DFT results

HSE06 gives orthorhombic Na2TlCl3 (Immm) an electron effective mass of 0.79 electron masses.
LDA gives tetragonal Ti5W3 (P4/mmm) a computed band gap of 0.00 eV.
PBEsol predicts that tetragonal ZnGa2SnN4 (I-42m) has a bulk modulus of 168 GPa.
PBEsol predicts that VNi2 (Cmcm) (remark: without LO-TO splitting) has a highest zone-center phonon of 287 cm⁻¹.
HSE06 gives monoclinic Ti2Cu3 (C2/m) a density of states within about 0.2 eV of the Fermi level of 0.405 states/eV per atom.
r²SCAN gives Y2Pt3PdGa2 (P3m1) a density of states within about 0.2 eV of the Fermi level of 0.488 states/eV per atom.
r2SCAN+rVV10 gives AlSiTe3 (P-31m) a formation energy of -0.33 eV per atom.
r²SCAN gives tetragonal In2GaAlN4 (P-42m) (-3% (001) biaxial strain, out-of-plane dimension fixed) an energy relative to the unstrained cell of 29.74 meV/atom and a mean in-plane stress, positive in tension of -12.54 GPa.
PET-OMat-S+D3(BJ) (machine-learned potential) gives tetragonal MgAl2Se4 (P-42m) a bulk modulus of 44 GPa.
r2SCANh gives LaBiO3 (R-3) (at 2 GPa) a computed band gap of 3.91 eV.
rev-vdW-DF2 gives hexagonal ScNiAl (P-62m) a volume of 15.7 Å³ per atom.
HSEsol gives orthorhombic ordered MoSn1.5Ge0.5 (Fmm2) (using the Mo2Sn3Pb cell parameters) a computed band gap of 0.00 eV.
r²SCAN predicts that tetragonal ZrNi2P2 (I4/mmm) (-0.5% (100) biaxial strain) has a lowest optical phonon at the zone centre (negative if imaginary) of 151.1 cm⁻¹.
PBEsol predicts that rhombohedral ordered Mg0.75Zn0.25Ge2 (R-3m) has a density of states within about 0.4 eV of the Fermi level of 0.258 states/eV per atom, a shear modulus (Hill average) of 25.36 GPa, a Young's modulus (Hill average) of 66.16 GPa, an elastic constant C11 of 103.0 GPa, an elastic constant C12 of 36.10 GPa and an elastic constant C13 of 36.83 GPa.
HSE06 predicts that RbCaSbI6 (P312) (+0.75% biaxial strain in the (0001) plane) (remark: without LO-TO splitting) has a highest zone-center phonon of 181 cm⁻¹.
PET-OMAD-S (machine-learned potential) predicts that hexagonal ordered ScTe0.5Se0.5 (P-6m2) (+3% uniaxial deformation along [0001]) has an energy relative to the unstrained cell of 3.953 meV/atom and a uniaxial stress, positive in tension of 1.832 GPa.
LDA predicts that hexagonal HfNiGe (P63mc) has a volume of 14.9 Å³ per atom.
r²SCAN predicts that ZnGeTeO6 (P312) has a static dielectric constant of 12.7.
PET-MAD-S 1.6 (machine-learned potential) predicts that monoclinic Rb2NaInI4 (P2/m) has a volume of 43.4 Å³ per atom.
MACE-MPA-0 (machine-learned potential) gives tetragonal SrCuO2 (+1.2% uniaxial deformation along [110]) a volume of 13.7 Å³ per atom.
HSE06 gives Ti3InC2 MAX phase a computed band gap of 0.00 eV.
TM gives trigonal W2Re2S7Se (P3m1) a density of states within about 0.4 eV of the Fermi level of 0.481 states/eV per atom.
SCAN gives tetragonal SrMg2P2 (I4/mmm) a volume of 22.5 Å³ per atom.
r²SCAN predicts that tetragonal CaAlSi (P4/nmm) has a resistivity from phonons at 300 K (in the basal plane) of 21.80 μΩ cm, a resistivity from phonons at 300 K (along c) of 47.88 μΩ cm, an electron-phonon coupling constant λ of 0.484 and an electrons' mean free path at 300 K of 5.740 nm.
r²SCAN predicts that orthorhombic MgZr3N (Pmmm) (at a pressure of 8 GPa) (remark: without LO-TO splitting) has a highest zone-center phonon of 600 cm⁻¹.
Measurements on KBiS2 (alloy, Fm-3m) find a band gap of 1.23 eV (diffuse reflectance). optB88-vdW predicts that rhombohedral potassium bismuth sulfide (R3m) has a computed smallest direct gap of 1.694 eV.
r²SCAN predicts that tetragonal SrPtZn (P4/nmm) has a volume of 22.8 Å³ per atom.
r²SCAN predicts that tetragonal Ru2PtPd (P4/mmm) (using the Fe2PtPd cell parameters) (remark: without LO-TO splitting) has a highest zone-center phonon of 235 cm⁻¹.
r²SCAN predicts that tetragonal CaCo2Si2 (I4/mmm) has a lowest optical phonon at the zone centre (negative if imaginary) of 217.6 cm⁻¹.
rVV10 predicts that rhombohedral ZnSiS3 (R-3) has a volume of 18.7 Å³ per atom.
r²SCAN gives CsRb3Tl2Ag2Te4 (Pm) a lowest optical phonon at the zone centre (negative if imaginary) of 21.06 cm⁻¹.
PBEsol predicts that rhombohedral CdZnAl4O8 (R3m) has a static dielectric constant of 10.5.